r2SCAN gives Ba3Co2O9 in R-3c a volume of 13.5 Å³/atom.
r2SCAN gives KLaI4 in P2/c a volume of 50.5 Å³/atom.
HSE06 predicts that Au<sub>2</sub>GeO<sub>3</sub> in P2<sub>1</sub>2<sub>1</sub>2<sub>1</sub> has a volume of 16.3 Å³/atom.
r2SCAN+U gives MnP<sub>2</sub>O<sub>6</sub> in C2/c a volume of 12.1 Å³/atom.
r2SCAN+rVV10 predicts that Ti3SnO8 in Cmmm has a volume of 10.8 Å³/atom.
r2SCAN+rVV10 gives Li3Bi5(PO4)6 in P1 a volume of 13.1 Å³/atom.
r2SCAN+rVV10 predicts that Sc<sub>3</sub>Co<sub>2</sub>In<sub>4</sub> in P-6 has a volume of 18.9 Å³/atom.
r2SCAN gives high-temperature Ru<sub>2</sub>Ge<sub>3</sub> a volume of 15.3 Å³/atom. As measured, it has a volume of 14.76 Å³/atom (diffraction).
r2SCAN+rVV10 predicts that Pb<sub>4</sub>SnTeS<sub>4</sub> in R3m has a volume of 27.2 Å³/atom.
r2SCAN predicts that Ni<sub>2</sub>Zn<sub>2</sub>Ge in P-3m1 has a volume of 13.4 Å³/atom.
r2SCAN predicts that Ti<sub>3</sub>WN<sub>4</sub> in Pm-3m has a volume of 9.6 Å³/atom.
HSE06 predicts that LuAl(BO<sub>3</sub>)<sub>2</sub> in R-3 has a volume of 9.5 Å³/atom.